| Crystal | Symmetry | Case | Functional | Result | observed |
|---|---|---|---|---|---|
| Sr$_2$MgAg | No. 99 | - | r²SCAN | unit-cell edge length a 3.821 Å; c lattice constant 9.224 Å; ρ$_{calc}$ 3.790 g/cm^3; ⟨d$_{NN}$⟩ 3.193 Å | - |
| RhSn$_2$ | No. 140 | - | r²SCAN | lowest optical phonon frequency at Γ (imaginary shown as negative) 90.28 cm-1 | - |
| TiIrCdAl | F-43m | - | r²SCAN | conduction-band effective mass 1.62 m0 | - |
| CaMgAu$_2$Sn | No. 119 | - | r²SCAN | cell volume per atom 23.0 Å3/atom | - |
| Li2NaAsBr6 | R-3, no. 148 | - | GGA-PBEsol | elastic Debye temperature θ$_D$ 171.5 K | - |
| Y$_5$RuAl$_4$ | No. 123 | - | rev-vdW-DF2 | D(E) averaged from about 0.2 eV below to about 0.2 eV above E$_F$ 0.379 states/eV per atom | - |
| magnesium telluride (MgTe) | No. 216 | +0.8% uniaxial strain along [001] | r²SCAN | cell volume per atom 33.8 Å3/atom | unstrained MgTe (P63mc): volume 33.00 Å³/atom (diffraction) |
| half-Heusler MnCoTe | - | - | r²SCAN | magnetic moment 1.33 Bohr magnetons per atom | - |